compound	space group	system	measured	theory	remark	result
CCaN$_2$	C2/m	-	-	GGA-PBEsol	-	Voigt–Reuss–Hill shear modulus 19.26 GPa; E$_{VRH}$ 53.20 GPa; polycrystalline Poisson's ratio ν (Hill average) 0.381; polycrystalline longitudinal sound velocity 6.569 km/s; aggregate shear-wave velocity V$_S$ 2.878 km/s; elastic Debye temperature θ$_D$ 398.6 K
pseudocubic P$_4$Si$_3$	P$\bar{4}$3m	-	-	MACE-MPA-0+D3(BJ) (machine-learned potential)	-	Voigt–Reuss–Hill shear modulus 41.95 GPa; E$_{VRH}$ 109.2 GPa; elastic stiffness constant C$_{11}$ 130.4 GPa; elastic stiffness constant C$_{12}$ 72.28 GPa; elastic stiffness constant C$_{44}$ 53.66 GPa; polycrystalline Poisson's ratio ν (Hill average) 0.301
B$_3$In$_2$N$_5$	I$\bar{4}$m2	-	-	TM	-	volume per atom 9.0 Å^3/atom
In2SbAs	P4/mmm	-	-	PET-OMAD-S (machine-learned potential)	-	volume per atom 25.2 Å^3/atom
SrAlAgSn2	I-4m2	-	-	WC	doubtful: it relaxed to a cell whose proportions differ from the given one's by over 8%	volume per atom 25.4 Å^3/atom
As$_2$La$_6$SSe$_3$	C2	-	-	GGA-PBEsol	without LO-TO splitting	ω$_{max}$(Γ) 230 cm^-1
BaGe$_3$Pd	I4mm	under uniaxial strain of -2% in the [110] direction	-	LDA	-	volume per atom 20.6 Å^3/atom
As$_2$BiPS$_6$	Pm	-	-	LDA	doubtful	hole conductivity effective mass (directional harmonic mean) 1.277 m_e
TiPt2Se6	P-3m1	at 8 GPa	-	HSE06+D3(BJ)	-	computed E$_{gap}$ 0.00 eV
AlSiS	R-3m	at 2 GPa	-	PBE0	-	computed E$_g$ (direct) 3.061 eV
HfO$_4$Zn$_2$	C2/m	+1% biaxial strain in (010), no Poisson relaxation	-	r²SCAN	without LO-TO splitting	ω$_{max}$(Γ) 719 cm^-1
As$_2$Se$_3$	C2/m	under uniaxial strain of -1.5% in the [100] direction	unstrained As2Se3 (C2/m): volume = 23.13 Å³/atom (diffraction)	rVV10	-	volume per atom 24.8 Å^3/atom